{"compound": "InAlScYN4", "space_group": "Cm", "system": "[001] axis strained uniaxially by +1.2%", "method": "r²SCAN", "a-axis lattice constant [Å]": 10.58, "lattice constant b [Å]": 3.160, "cell length c [Å]": 5.853, "ρ [g/cm³]": 5.657, "⟨dNN⟩ [Å]": 2.129, "shortest Al–X distance (X in the first shell) [Å]": 1.923}
{"compound": "TaVO5", "space_group": "Pnma", "expt.": "volume = 16.19 Å³/atom (diffraction)", "method": "GGA-PBEsol", "cell volume per atom [A^3/atom]": 16.5}
{"compound": "Hf2PbSrO6", "space_group": "P4/mmm", "method": "HSE06@PBE", "theoretical E_gap [eV]": 4.56}
{"compound": "GeSiO4", "space_group": "Cmmm", "method": "DFT-LDA", "theoretical minimum direct band gap [eV]": 2.629}
{"compound": "GeSi3O8", "space_group": "C2", "system": "(001) plane strained biaxially by -1%", "method": "GGA-PBEsol", "cell volume per atom [A^3/atom]": 14.4}
{"compound": "Mg3SbBi", "space_group": "P3m1", "system": "+0.8% biaxial strain in the (0001) plane", "method": "GGA-PBEsol", "strain along the (0001) plane normal [%]": -0.490}
{"compound": "Ga2TeSe", "space_group": "R3m", "method": "r2SCAN+rVV10", "remark": "doubtful: it includes the strain energy of another functional's geometry", "formation enthalpy [eV per atom]": -0.51}
{"compound": "V2Co", "space_group": "Fm-3m", "method": "GGA-PBE", "minimum optical phonon frequency ω_min at the Γ point (imaginary modes negative) [cm⁻¹]": 214.1}
{"compound": "4H-silicon carbide", "system": "initial space group P63mc", "expt.": "formation enthalpy = -66.6 kJ/mol, or -0.345 eV/atom (4H)", "method": "GGA-PBE", "remark": "doubtful: it includes the strain energy of another functional's geometry", "formation enthalpy [eV per atom]": -0.27}
{"compound": "Sn2Si4C3Ge3", "space_group": "P3m1", "method": "vdW-DF-cx", "N(E) within ~0.4 eV of EF [states/eV per atom]": 0.262}
{"compound": "Al2YLaS6", "space_group": "R32", "system": "(0001) plane strained biaxially by -2.4%", "method": "GGA-PBEsol", "strain along the (0001) plane normal [%]": 2.370}
{"compound": "CuPt-ordered Ga2PAs", "method": "GGA-PBEsol", "minimum optical phonon frequency ω_min at the Γ point (imaginary modes negative) [cm⁻¹]": 67.25}